Simulation summary

TiWRu<sub>2</sub> in P4/mmm
functional: PBEsol
volume: 14.3 A^3/atom

GaAlN<sub>2</sub> in P3m1, -2.4% (0001) biaxial strain, out-of-plane dimension fixed
functional: PBE
calculated band-gap energy: 2.93 eV

PtAuSn2 in P-3m1
functional: PET-OMat-S (machine-learned potential)
E<sub>f</sub>: -0.38 eV/atom

Ta<sub>2</sub>AlCN<sub>2</sub> in Pm
functional: PBEsol
E<sub>f</sub>: -0.56 eV/atom

WSTe, freestanding sheet, isotropic in-plane strain of +1%
functional: PBEsol
remark: doubtful
ionisation energy: 4.28 eV

Sr2HfSnO6 in P4/mmm
functional: PET-OMat-S (machine-learned potential)
volume: 14.0 A^3/atom

PbZnSSe in R3m
functional: PBEsol
reciprocal of the direction-averaged inverse hole effective mass: 0.607 m_0

La<sub>2</sub>FeAlO<sub>6</sub> in R-3
functional: PBEsol
E<sub>f</sub>: -2.94 eV/atom

L12 LaSn3 in Pm-3m
functional: PET-MAD-S 1.6 (machine-learned potential)
volume: 27.2 A^3/atom
experimental value: volume 27.34 Å³/atom (diffraction)

Na8IrPtO8 in P4/m, +2.4% uniaxial strain along [110]
functional: PBEsol
c lattice constant: 4.654 Å
density: 4.813 g/cm^3
mean NN distance: 2.094 Å
shortest Pt–neighbor distance in the first coordination shell: 1.965 Å
maximum first-shell bond length around platinum: 1.966 Å
average transverse strain: -0.347 %

zinc tin nitride in R3m
functional: MACE-MPA-0 (machine-learned potential)
wavenumber of the lowest-lying optical phonon at the Brillouin zone centre (negative if imaginary): 82.92 cm⁻¹

Hf<sub>2</sub>ZrNb<sub>2</sub>N<sub>5</sub> in R-3m, -2% isotropic strain within the (0001) plane
functional: PBE
strain perpendicular to the (0001) plane: 1.800 %

Sb<sub>2</sub>Se<sub>2</sub>Te in R-3m, uniaxial strain ∥ [1-100]: -0.5%
functional: LDA (VWN)
remark: doubtful: the gap is so narrow that the bands may be crossed or inverted
calculated minimum vertical band gap: 0.067 eV

ZrWSi<sub>2</sub> in Pmmm
functional: LDA
volume: 15.4 A^3/atom

Na<sub>2</sub>PF in P-6m2, external pressure of 5 GPa
functional: PET-OMat-S (machine-learned potential)
volume: 17.4 A^3/atom

MgMnZnN<sub>3</sub> in Cc, magnetic ordering: ferromagnetic
functional: r2SCAN
total magnetic moment per atom: 0.33 μB per atom